Computed values

formula; space group; case; lab value; theory; volume [Å³ per atom]
NP-LaPtSn; -; -; volume = 23.63 Å³/atom (diffraction); r2SCAN+rVV10; 24
Al8Fe4Mo; I4/mmm; -; -; r²SCAN; 14
NiPV4; P4/mcc; -; -; r²SCAN; 13
Y2NCl3; C2/c; -; Y2NCl3 (C2/m): volume = 21.86 Å³/atom (diffraction); HSE06; 22
K2MgHgAs2; Ibam; -; -; HSEsol; 26
Li2NaP; Fm-3m; -; -; r²SCAN; 15
As4Te3; R-3m; -; -; r2SCAN+rVV10; 27
Eu2TeCl2; P-3m1; -; -; GGA-PBE; 31
AlF4H3O; C2/m; -; -; r2SCAN+rVV10; 9
DyMg7; P4/mmm; no spin; -; GGA-PBE; 24
ordered CuI0.25Br0.75; Amm2; -; -; r2SCAN+rVV10; 24
Ag3BO3; R32; -; volume = 13.59 Å³/atom (diffraction); r2SCAN+rVV10; 13